1. FeCo2NiB2 (No. 42): PET-OMat-S (machine-learned potential) arithmetic mean of the Voigt and Reuss shear moduli 103.3 GPa, modulus of elasticity (Hill average) 271.6 GPa, Hill-averaged Poisson ratio 0.315, polycrystalline longitudinal sound velocity 6.917 km s⁻¹, aggregate shear-wave velocity VS 3.594 km s⁻¹, elastic-constant Debye temperature TD 580.1 K
2. In2GaB3N3P3 (No. 157): PET-MAD-S 1.6 (machine-learned potential) arithmetic mean of the Voigt and Reuss shear moduli 74.43 GPa, modulus of elasticity (Hill average) 190.7 GPa, frequency of the highest optical mode at Γ in the computed cell 874.0 cm^-1, ΔE_mix vs. P3m1 InBNP and P3m1 GaBNP -2.785 meV/atom
3. Li2AgNbS4 (No. 111): DFT-PBEsol arithmetic mean of the Voigt and Reuss shear moduli 8.39 GPa, modulus of elasticity (Hill average) 21.34 GPa, frequency of the highest optical mode at Γ in the computed cell 461.2 cm^-1, Hill-averaged Poisson ratio 0.272, polycrystalline longitudinal sound velocity 3.162 km s⁻¹, aggregate shear-wave velocity VS 1.771 km s⁻¹
4. ordered HgSe0.25Te0.5S0.25 (No. 6): PET-OMat-S (machine-learned potential) arithmetic mean of the Voigt and Reuss shear moduli 13.29 GPa, modulus of elasticity (Hill average) 35.64 GPa, frequency of the highest optical mode at Γ in the computed cell 218.5 cm^-1, ΔE_mix vs. Pmm2 Hg4SeTe3 and Pmm2 Hg4SeS3 8.357 meV/atom, Hill-averaged Poisson ratio 0.341, polycrystalline longitudinal sound velocity 2.724 km s⁻¹
5. monteponite (CdO): DFT-PBEsol arithmetic mean of the Voigt and Reuss shear moduli 48.70 GPa, modulus of elasticity (Hill average) 131.5 GPa, C11 213.9 GPa, C12 112.0 GPa, C44 47.27 GPa, Hill-averaged Poisson ratio 0.350
6. SnSiS2Se2 (C2): PET-OMat-S (machine-learned potential) arithmetic mean of the Voigt and Reuss shear moduli 10.41 GPa, modulus of elasticity (Hill average) 26.38 GPa
7. SnPbSi2Ge4 (No. 6): PET-MAD-S 1.6 (machine-learned potential) arithmetic mean of the Voigt and Reuss shear moduli 30.44 GPa, modulus of elasticity (Hill average) 77.62 GPa, frequency of the highest optical mode at Γ in the computed cell 378.6 cm^-1, ΔE_mix vs. Amm2 SnSi3Ge4 and Amm2 SnPb3Ge4 46.83 meV/atom, Hill-averaged Poisson ratio 0.275, polycrystalline longitudinal sound velocity 4.250 km s⁻¹
8. Sn2SSe3 (Pc): PET-OMat-S+D3(BJ) (machine-learned potential) arithmetic mean of the Voigt and Reuss shear moduli 19.26 GPa, modulus of elasticity (Hill average) 49.37 GPa, Hill-averaged Poisson ratio 0.281
9. Ga6As5N (No. 157): DFT-PBEsol arithmetic mean of the Voigt and Reuss shear moduli 46.13 GPa, modulus of elasticity (Hill average) 116.0 GPa, frequency of the highest optical mode at Γ in the computed cell 533.5 cm^-1, ΔE_mix vs. P63mc GaN and P63mc GaAs 78.05 meV/atom, Hill-averaged Poisson ratio 0.258, calculated Vickers hardness (empirical relation) 6.966 GPa
10. B4As3N (P-43m): DFT-PBEsol arithmetic mean of the Voigt and Reuss shear moduli 148.2 GPa, modulus of elasticity (Hill average) 344.2 GPa, ΔE_mix vs. F-43m BAs and F-43m BN 446.6 meV/atom, Hill-averaged Poisson ratio 0.161, calculated Vickers hardness (empirical relation) 22.38 GPa, polycrystalline longitudinal sound velocity 8.468 km s⁻¹
11. Bi4Se3S3 (P2/m): SevenNet-l3i5+D3(BJ) (machine-learned potential) arithmetic mean of the Voigt and Reuss shear moduli 15.39 GPa, modulus of elasticity (Hill average) 39.37 GPa, frequency of the highest optical mode at Γ in the computed cell 230.6 cm^-1, ΔE_mix vs. R-3m Bi2Se3 and R-3m Bi2S3 6.642 meV/atom
12. MoCrSi2 (No. 4): PET-OMat-S (machine-learned potential) arithmetic mean of the Voigt and Reuss shear moduli 96.39 GPa, modulus of elasticity (Hill average) 246.4 GPa, Hill-averaged Poisson ratio 0.278, polycrystalline longitudinal sound velocity 7.042 km s⁻¹, aggregate shear-wave velocity VS 3.904 km s⁻¹, elastic-constant Debye temperature TD 545.1 K
13. CdMg3Zn2Se6 (No. 156): SevenNet-0 (machine-learned potential) arithmetic mean of the Voigt and Reuss shear moduli 16.28 GPa, modulus of elasticity (Hill average) 43.81 GPa, C11 69.90 GPa, C12 38.06 GPa, C13 32.33 GPa, C33 81.07 GPa
14. TiAlGa2O6 (No. 146): MACE-MPA-0 (machine-learned potential) arithmetic mean of the Voigt and Reuss shear moduli 76.76 GPa, modulus of elasticity (Hill average) 203.1 GPa, C11 327.0 GPa, C12 158.5 GPa, C13 124.0 GPa, C33 269.5 GPa
15. TaSnSi8C10 (No. 6): MACE-MPA-0 (machine-learned potential) arithmetic mean of the Voigt and Reuss shear moduli 106.9 GPa, modulus of elasticity (Hill average) 269.8 GPa, frequency of the highest optical mode at Γ in the computed cell 819.8 cm^-1, ΔE_mix vs. R3m SnSi4C5 and R3m TaSi4C5 6.815 meV/atom
16. Y2AlSnGe2 (No. 12): PET-MAD-S 1.6 (machine-learned potential) arithmetic mean of the Voigt and Reuss shear moduli 40.69 GPa, modulus of elasticity (Hill average) 103.0 GPa, Hill-averaged Poisson ratio 0.265, polycrystalline longitudinal sound velocity 4.640 km s⁻¹, aggregate shear-wave velocity VS 2.622 km s⁻¹, elastic-constant Debye temperature TD 310.3 K
17. Si7C3Ge4 (R3m): PET-OMat-S (machine-learned potential) arithmetic mean of the Voigt and Reuss shear moduli 59.10 GPa, modulus of elasticity (Hill average) 145.9 GPa, C11 157.5 GPa, C12 36.35 GPa, C13 55.09 GPa, C33 239.9 GPa
18. ordered Ba0.25Sr1.75ZnS3 (No. 6): PET-MAD-S 1.6+D3(BJ) (machine-learned potential) arithmetic mean of the Voigt and Reuss shear moduli 31.89 GPa, modulus of elasticity (Hill average) 79.79 GPa, frequency of the highest optical mode at Γ in the computed cell 340.2 cm^-1, ΔE_mix vs. Pnma Sr2ZnS3 and Pnma Ba2ZnS3 0.676 meV/atom, Hill-averaged Poisson ratio 0.251, polycrystalline longitudinal sound velocity 4.837 km s⁻¹
19. zinc-blende AlAs (F-43m): r2SCAN+D3(BJ) arithmetic mean of the Voigt and Reuss shear moduli 45.49 GPa, modulus of elasticity (Hill average) 114.5 GPa, C11 119.8 GPa, C12 58.50 GPa, C44 59.31 GPa, Hill-averaged Poisson ratio 0.258; vs lab value: shear modulus 44 GPa, Young's modulus 116 GPa, C11 120.5 GPa (cubic, 298 K), C12 57.5 GPa (zincblende), C44 57 GPa (zincblende, 298 K), Poisson's ratio 0.26 (zincblende)
20. β-Y2Si2O7: MACE-MPA-0 (machine-learned potential) arithmetic mean of the Voigt and Reuss shear moduli 57.62 GPa, modulus of elasticity (Hill average) 151.0 GPa; vs lab value: shear modulus 65 GPa, Young's modulus 188 GPa (beta (type C), ceramic, 300 K, nanoindentation)
21. Sc2YInO6 (R3): MACE-MPA-0+D3(BJ) (machine-learned potential) arithmetic mean of the Voigt and Reuss shear moduli 69.64 GPa, modulus of elasticity (Hill average) 182.4 GPa, frequency of the highest optical mode at Γ in the computed cell 602.6 cm^-1, ΔE_mix vs. R32 ScInO3 and R32 ScYO3 -1.122 meV/atom, Hill-averaged Poisson ratio 0.310, polycrystalline longitudinal sound velocity 7.067 km s⁻¹
22. CdZn4Se3Te2 (R3m): Stillinger-Weber (force field) arithmetic mean of the Voigt and Reuss shear moduli 27.52 GPa, modulus of elasticity (Hill average) 72.60 GPa, C11 119.0 GPa, C12 54.49 GPa, C13 41.45 GPa, C33 95.45 GPa
23. InGa2B3N3P3 (No. 157): DFT-PBE arithmetic mean of the Voigt and Reuss shear moduli 100.2 GPa, modulus of elasticity (Hill average) 244.6 GPa, frequency of the highest optical mode at Γ in the computed cell 862.8 cm^-1, ΔE_mix vs. P3m1 InBNP and P3m1 GaBNP -3.361 meV/atom
24. Ti3Nb3Al2C4 (P-3m1): SevenNet-l3i5 (machine-learned potential) arithmetic mean of the Voigt and Reuss shear moduli 87.44 GPa, modulus of elasticity (Hill average) 225.2 GPa, C11 309.2 GPa, C12 118.1 GPa, C13 113.4 GPa, C33 285.1 GPa